{"formula": "PbTe", "sg": "P63/mmc", "xc": "PET-MAD-S 1.6 (machine-learned potential)", "atomic volume [Å³/atom]": 35.5, "experimental value": "PbTe (Fm-3m): volume 33.60 Å³/atom (diffraction)"}
{"formula": "trigonal tellurium", "case": "(0001) in-plane biaxial strain of +1.5%", "xc": "PET-OMat-S+D3(BJ) (machine-learned potential)", "atomic volume [Å³/atom]": 33.0, "experimental value": "unstrained Te (P3121): volume 33.94 Å³/atom (diffraction)"}
{"formula": "defect chalcopyrite CdIn2Te4", "sg": "I-4", "xc": "PBEsol", "calculated minimum direct band gap [eV]": 0.736, "experimental value": "smallest direct gap 1.25 eV (293 K, unpolarized, optical absorption)"}
{"formula": "ordered PtGe₀.₁₂₅Si₀.₈₇₅", "sg": "Pm", "case": "(001) in-plane biaxial strain of -2.4%", "xc": "vdW-DF-cx", "density of states within about 0.4 eV of the Fermi energy [states/eV per atom]": 0.259}